## La4Co2O9 (P2)
r2SCAN+U results
maximum local moment m_max: 2.93 Bohr magnetons
magnetisation μ0M: 0.00 T
ferromagnetic stabilization energy relative to the lowest competing magnetic order: -19 meV per magnetic atom

## orthorhombic lithium chromium oxide Li5Cr3O8 (F222, No. 22)
r2SCAN+U results
maximum local moment m_max: 2.11 Bohr magnetons
magnetisation μ0M: 0.61 T
spin polarization ratio at the Fermi energy (absolute value): 100 %
ferromagnetic stabilization energy relative to the lowest competing magnetic order: 25 meV per magnetic atom

## hexagonal Ti3O3(BO3) (P6_3/m, No. 176)
PBE results
maximum local moment m_max: 0.57 Bohr magnetons
magnetisation μ0M: 0.00 T
spin polarization ratio at the Fermi energy (absolute value): 0.0 %
ferromagnetic stabilization energy relative to the lowest competing magnetic order: -16 meV per magnetic atom

## cubic intermetallic GdAu2Cd (Fm-3m, No. 225)
r2SCAN results
maximum local moment m_max: 7.10 Bohr magnetons
magnetisation μ0M: 1.01 T
spin polarization ratio at the Fermi energy (absolute value): 9 %
ferromagnetic stabilization energy relative to the lowest competing magnetic order: 5 meV per magnetic atom

## orthorhombic CrAs3O6 (Ima2, No. 46)
r2SCAN+U results
maximum local moment m_max: 2.39 Bohr magnetons
magnetisation μ0M: 0.00 T
ferromagnetic stabilization energy relative to the lowest competing magnetic order: -84 meV per magnetic atom

## monoclinic lithium manganese oxide LiMnO2 (P2_1/c, No. 14)
r2SCAN+U results
maximum local moment m_max: 3.37 Bohr magnetons
magnetisation μ0M: 0.00 T
ferromagnetic stabilization energy relative to the lowest competing magnetic order: -19 meV per magnetic atom
lab value: LiMnO2 (Pmmn): ordered moment = 3.69 μB (for Mn, at 11 K, by neutron diffraction, on a powder)

## tetragonal intermetallic Ho5In3 (I4/m, No. 87)
r2SCAN results
remark: 4f moments left out; the magnetic order is undecided
maximum local moment m_max: 0.73 Bohr magnetons
magnetisation μ0M: 0.06 T
spin polarization ratio at the Fermi energy (absolute value): 25 %

## orthorhombic scandium platinum telluride Sc7Pt2Te2 (Imm2, No. 44)
r2SCAN results
maximum local moment m_max: 0.12 Bohr magnetons
magnetisation μ0M: 0.03 T
spin polarization ratio at the Fermi energy (absolute value): 7 %
ferromagnetic stabilization energy relative to the lowest competing magnetic order: 7 meV per magnetic atom

## tetragonal thallium iron gallium oxide Tl2FeGaO4 (I-4, No. 82)
r2SCAN+rVV10 results
maximum local moment m_max: 3.66 Bohr magnetons
magnetisation μ0M: 0.00 T
ferromagnetic stabilization energy relative to the lowest competing magnetic order: -9 meV per magnetic atom

## orthorhombic gadolinium molybdenum carbide GdMoC2 (Pnma, No. 62)
LDA results
maximum local moment m_max: 6.77 Bohr magnetons
magnetisation μ0M: 0.00 T
spin polarization ratio at the Fermi energy (absolute value): 0.0 %
ferromagnetic stabilization energy relative to the lowest competing magnetic order: -3 meV per magnetic atom

## tetragonal USbTe (P4/nmm, No. 129)
PBE results
maximum local moment m_max: 2.44 Bohr magnetons
magnetisation μ0M: 0.36 T
spin polarization ratio at the Fermi energy (absolute value): 87 %
ferromagnetic stabilization energy relative to the lowest competing magnetic order: 4 meV per magnetic atom
lab value: ordered moment = 1.93 μB (tetragonal P4/nmm, single crystal, for U, magnetization), saturation moment per atom = 0.6433 μB (2 K, vibrating-sample magnetometry)

## orthorhombic vanadium aluminum boride V2AlB2 (Cmmm, No. 65)
r2SCAN results
maximum local moment m_max: 0.87 Bohr magnetons
magnetisation μ0M: 0.50 T
spin polarization ratio at the Fermi energy (absolute value): 28 %
ferromagnetic stabilization energy relative to the lowest competing magnetic order: 59.5 meV per magnetic atom